| Compound | Space group | Case | Theory | Remark | Result | experiment |
|---|---|---|---|---|---|---|
| tetragonal ferrous sulfide | P4/nmm, No. 129 | uniaxial [100] strain of +2% | LDA | - | D(E) averaged from about 0.2 eV below to about 0.2 eV above E$_F$ 0.530 states/eV per atom; average v$_F$ 3.110 10⁵ m/s; strain energy per atom 1.597 meV per atom; uniaxial stress (tension positive) 1.779 GPa | - |
| orthorhombic CsTe | Pbam, No. 55 | - | revPBE0 | - | calculated energy band gap 2.54 eV | - |
| rhombohedral Ga$_5$In$_2$As$_6$Sb | R3m, No. 160 | - | PET-OMAD-S (machine-learned potential) | - | enthalpy of formation -0.23 eV/atom | - |
| orthorhombic calcium orthostannate | Pbam, No. 55 | under 3 GPa | LDA | - | calculated smallest valence-to-conduction band gap at the same k-point 2.899 eV | Ca2SnO4 (Pbam) at ambient pressure: band gap = 5.05 eV |
| cubic aluminium tantalate | F$\bar{4}$3m, No. 216 | - | PBEsol+U | without LO-TO splitting | highest phonon wavenumber at q = 0 (without LO–TO splitting) 1048 cm⁻¹ | - |
| cubic AgLuFr$_2$I$_6$ | Fm$\bar{3}$m, No. 225 | - | r²SCAN | - | volume per atom 43.6 A^3/atom | - |
| trigonal Ge$_2$Bi$_2$S$_5$ | P$\bar{3}$m1, No. 164 | - | BEEF-vdW | - | volume per atom 25.1 A^3/atom | - |
| Hf2Cr3Mn | R-3m | - | AM05 | - | enthalpy of formation -0.16 eV/atom | - |
| tetragonal manganese monoxide | P4$_2$/mmc, No. 131 | - | PBEsol | not the ground state | wavenumber of the lowest-lying optical phonon at the Brillouin zone centre (negative if imaginary) 202.5 cm⁻¹ | - |
| trigonal KAsS$_2$ | P$\bar{3}$m1, No. 164 | - | M11-L | - | reciprocal of the direction-averaged inverse hole effective mass 0.961 mₑ; 50th-percentile optical transition energy 3.599 eV | - |
| trigonal LaSnSbO₆ | P312, trigonal | - | PBEsol | - | wavenumber of the lowest-lying optical phonon at the Brillouin zone centre (negative if imaginary) 123.7 cm⁻¹; mean high-frequency relative permittivity 4.049; average κ$_L$ at 300 K 7.594 W/mK; κ$_L$ perpendicular to c at 300 K 8.451 W/mK; c-axis κ$_{lat}$ at 300 K 5.881 W/mK; average κ$_L$ at 300 K (isotopically pure) 7.638 W/mK | - |
| tetragonal ordered Hf$_{0.5}$Ti$_{0.5}$Sn$_2$ | I422, No. 97 | - | PBEsol+DMFT | - | maximum dynamically screened moment of a d shell in the paramagnetic state 0.255 Bohr magnetons; instantaneous d-shell moment (maximum over sites) 1.663 Bohr magnetons; quasi-particle mass in units of the bare band mass 1.127 | - |
| tetragonal Sc$_2$InYTe$_2$ | P4mm, No. 99 | - | LDA+SOC | - | D(E) averaged from about 0.2 eV below to about 0.2 eV above E$_F$ 1.026 states/eV per atom | - |
| MoIr3 | P63/mmc | +1.2% biaxial strain in the (11-20) plane | LDA | - | D(E) averaged from about 0.2 eV below to about 0.2 eV above E$_F$ 0.619 states/eV per atom | - |
| tetragonal Cu$_4$NiPd | P4/mmm, No. 123 | - | SevenNet-l3i5 (machine-learned potential) | - | enthalpy of formation -0.03 eV/atom | - |
| cubic MoSrBa$_2$O$_6$ | Fm$\bar{3}$m, No. 225 | - | HSE06 | - | calculated smallest valence-to-conduction band gap at the same k-point 3.577 eV | - |
| tetragonal NiNb$_5$ | P4/mmm, No. 123 | - | HSE06 | - | volume per atom 16.6 A^3/atom | NiNb5 (Fd-3m): volume = 16.44 Å³/atom (diffraction) |
| BaSrZnMoO6 | F-43m | - | r²SCAN | - | calculated energy band gap 2.50 eV | - |
| cubic ordered Cd$_{0.75}$Zn$_{0.25}$O | P$\bar{4}$3m, No. 215 | - | PBEsol | - | calculated energy band gap 0.00 eV | Cd0.75Zn0.25O (alloy, Fm-3m): optical gap = 2.8 eV |
| rhombohedral Be$_2$Hg$_3$Se$_5$ | R3m, No. 160 | - | optPBE-vdW | - | volume per atom 25.3 A^3/atom | - |
| GaAsSiSe | P3m1 | - | SevenNet-l3i5+D3(BJ) (machine-learned potential) | - | wavenumber of the lowest-lying optical phonon at the Brillouin zone centre (negative if imaginary) 54.64 cm⁻¹ | - |
| orthorhombic rubidium iodate | Pmn2$_1$, No. 31 | - | HSE06 | - | volume per atom 19.2 A^3/atom | RbIO3 (Pm-3m): volume = 18.47 Å³/atom (diffraction) |
| tetragonal Rh$_2$NbMg | P4/mmm, No. 123 | - | HSE06 | - | calculated energy band gap 0.00 eV | - |
| cubic Ge$_6$SiO$_8$ | F$\bar{4}$3m, No. 216 | - | LAK | - | 50th-percentile optical transition energy 6.882 eV | - |